Computed values

PBE predicts that tetragonal Fe₂CoNi(110) in P4/mmm (8.2-Å-thick slab) (remark: doubtful) has a spin polarisation near the Fermi level of -65.31 %. r2SCAN gives a neutral missing tellurium atom in rocksalt lead monotelluride (tellurium-rich, 32 atoms/cell) (remark: doubtful) a formation energy of 2.27 eV. PBEsol predicts that tetragonal Pb₂MgSeTe₂(110) in I4mm (9.4-Å-thick slab) has an ionization potential of 4.61 eV. HSE06@PBE predicts that a freestanding sheet of monoclinic Bi₂InSbS₂Te₄ in Pm (2 layers thick) has a calculated band gap of 0.88 eV. PBE gives orthorhombic HfZrN(100) in Pmn2₁ (4.9-Å-thick slab) a work function of 3.43 eV. PBE gives PbFCl-type BaFI(100) (11.5-Å-thick slab) an electron affinity of 0.89 eV. LDA gives Ag3Sb in Pmm2 a lattice constant a of 3.121 Å, a lattice constant b of 4.622 Å, a lattice constant c of 5.037 Å, a density of 10.18 g/cm³, a mean distance to the nearest neighbour of 2.861 Å and a mean distance from Ag to its 12 nearest neighbours of 2.951 Å. Experiment gives Ag3Sb (Pmm2) a = 2.979, b = 4.813, c = 5.215 Å (diffraction, on the paper's own axes) and a density of 9.75 g/cm³ (dyscrasite, calculated from X-ray cell). PW91 predicts that tetragonal MgAg₃(100) in I4/mmm (4.1-Å-thick slab) has a density of states within about 0.2 eV of the Fermi level of 0.378 states/eV per atom. r2SCAN predicts that monoclinic GaAl₅As₅P in Cm (remark: doubtful: it includes the strain energy of another functional's geometry) has a formation energy of -0.27 eV per atom. LDA gives a neutral Ge vacancy (site 2 of 7) in Ge7Si in P3m1 (32-atom cell, Si-rich) (remark: doubtful) a formation energy of 2.33 eV. PET-OMat-S (machine-learned potential) gives cubic AgPb in Pm3̄m a bulk modulus of 47 GPa. r2SCAN+D3(BJ) predicts that a sheet of Hf4ZrSe10 in C2/m (1 layer) has a formation energy of -1.48 eV per atom.